Computed values

Q: What does r2SCAN meta-GGA give for HfSn₂ (space group Cmcm)?
A: The density of states within about 0.2 eV of the Fermi level is 0.335 states/eV per atom.

Task: estimate the DD-RSH-CAM result for C₁₂H₈N₂O₄ (space group P-1).
Answer: calculated band gap 4.60 eV

Task: estimate the DFT (PBEsol) result for PdV7Ge4 (space group P-3m1).
Answer: volume 13.4 Å³ per atom

Task: estimate the r2SCAN+rVV10 result for MgCrRh₄Ga₂ (space group P4/mmm).
Answer: volume 13.6 Å³ per atom

Q: What does HSE06 hybrid DFT give for Hf₅Bi₄ (space group I4/m) ((001)-plane biaxial strain: -1.6%)?
A: The calculated band gap is 0.00 eV.

Task: estimate the GW (G₀W₀@PBE) result for Ba₂SnTiO₆ (space group Fm-3m) (uniaxial strain ∥ [110]: -1.5%).
Answer: calculated band gap 4.85 eV

Task: estimate the r2SCAN meta-GGA result for NiPd₃Au₃Al (space group C222).
Answer: density 13.62 g/cm³, mean distance to the nearest neighbour 2.660 Å, lattice constant a 5.760 Å, lattice constant b 14.67 Å and lattice constant c 5.747 Å

Task: estimate the mBEEF result for tantalum(III) nitride (TaN) (space group P-62m) (shear strain of +3.6% between the [1-100] and [11-20] directions).
Answer: calculated band gap 0.00 eV
Experiment gives unstrained TaN (ε, hexagonal, P-62m) a band gap of 0 eV (a metal, no gap).

Q: What does r2SCAN+D3(BJ) give for Mg₃Sn₂ZnO₆ (space group P4mm)?
A: The formation energy is -1.94 eV per atom.

Task: estimate the r2SCAN meta-GGA result for Nb7Ni6 (space group R-3m) (+1% uniaxial strain along [1-100]).
Answer: volume 14.4 Å³ per atom

Q: What does AM05 give for LuNiAl₂ (space group Cmcm)?
A: The density of states within about 0.2 eV of the Fermi level is 0.436 states/eV per atom.

Q: What does r2SCAN meta-GGA give for Pd₆Ni (space group C2/m)?
A: The largest spin moment on one atom is 1.227 μB.

Q: What does N12 give for Mo₂Fe₃Co (space group P6₃/mmc)?
A: The density of states within about 0.4 eV of the Fermi level is 1.346 states/eV per atom, the spin polarisation near the Fermi level is 11.60 % and the largest spin moment on one atom is 1.107 μB.

Task: estimate the DFT (PBEsol) result for Mo₂NiCo (space group P4/mmm) (remark: doubtful).
Answer: density of states within about 0.2 eV of the Fermi level 0.885 states/eV per atom, mean Fermi velocity 3.320 10⁵ m/s, shear modulus (Hill average) 120.5 GPa, Young's modulus (Hill average) 315.1 GPa, elastic constant C11 361.4 GPa and elastic constant C12 264.3 GPa

Q: What does r2SCAN+D3(BJ) give for C₁₀H₅FN₂ (space group P-1)?
A: The volume is 11.0 Å³ per atom.
Experimentally, it has a volume of 11.77 Å³/atom (293 K, diffraction).

Task: estimate the PET-MAD-S 1.6 (machine-learned potential) result for Al₂PAs (space group P4/mmm).
Answer: shear modulus (Hill average) 59.36 GPa, Young's modulus (Hill average) 147.4 GPa, elastic constant C11 171.5 GPa, elastic constant C12 63.25 GPa, elastic constant C13 49.33 GPa and elastic constant C33 189.0 GPa

Q: What does PBEsol+D3 give for ZnCdSi₂As₄ (space group I-4)?
A: The elastic Debye temperature is 320.2 K.

Task: estimate the DFT (PBEsol) result for Hf₃ZrN₂Te₂ (space group P3m1).
Answer: formation energy -1.19 eV per atom

Task: estimate the DFT-LDA result for Ti₅Co₂ (space group C2/c) (remark: doubtful: the average over energy may be far from the value at the Fermi level itself, and can even change the other way).
Answer: density of states within about 0.4 eV of the Fermi level 1.093 states/eV per atom

Q: What does DFT-LDA give for PdS6Br2 (space group P-1) (-0.5% uniaxial strain along [001])?
A: The electron effective mass is 1.07 electron masses.

Task: estimate the rev-vdW-DF2 result for ZrTa₅C₄ (space group P3m1).
Answer: density of states within about 0.2 eV of the Fermi level 0.571 states/eV per atom

Task: estimate the HSE06 hybrid DFT result for BaMg₂P₂O₈ (space group P-3) ((0001)-plane biaxial strain: -3%).
Answer: volume 14.9 Å³ per atom

Q: What does PET-OMat-S (machine-learned potential) give for Ca2CuGe2 (space group C2/m)?
A: The formation energy is -0.55 eV per atom.

Q: What does DFT (PBEsol) give for Au₃In₂ (space group R-3m)?
A: The formation energy is -0.07 eV per atom.

Q: What does HLE17 give for Ni₈AgAu₃ (space group P-6m2)?
A: The magnetic moment is 0.28 μB per atom.

Q: What does DFT (PBEsol) give for TiRu₂Ni (space group P4/mmm) (remark: without LO-TO splitting)?
A: The highest zone-center phonon is 267 cm⁻¹.

Task: estimate the r2SCAN meta-GGA result for CrV₂Te₄ (space group Cm).
Answer: density of states within about 0.2 eV of the Fermi level 0.448 states/eV per atom, spin polarisation near the Fermi level 23.40 % and largest spin moment on one atom 3.139 μB

Task: estimate the PBE0 result for CoPS (space group P21/c) (remark: doubtful: it includes the strain energy of another functional's geometry).
Answer: energy relative to the Pca21 structure 2.99 meV/atom

Q: What does r2SCAN+rVV10 give for mercuric cyanamide (HgCN₂) (space group P2₁/c) ((001)-plane biaxial strain: -1%)?
A: The volume is 15.0 Å³ per atom.
Experimentally, unstrained HgCN2 (P21/c) has a volume of 15.25 Å³/atom (diffraction).

Task: estimate the PET-OMAD-S (machine-learned potential) result for Ba₄Co₄SiGe₃ (space group I4mm) ((001)-plane biaxial strain: +0.5%).
Answer: volume 26.4 Å³ per atom

Task: estimate the HSE06+D3(BJ) result for ZrTi₂Se₆ (space group C2/m) (remark: doubtful).
Answer: calculated smallest direct gap 0.504 eV

Task: estimate the r2SCAN meta-GGA result for Ni₅Mn₂Sb (space group I4/mmm).
Answer: bulk modulus 168 GPa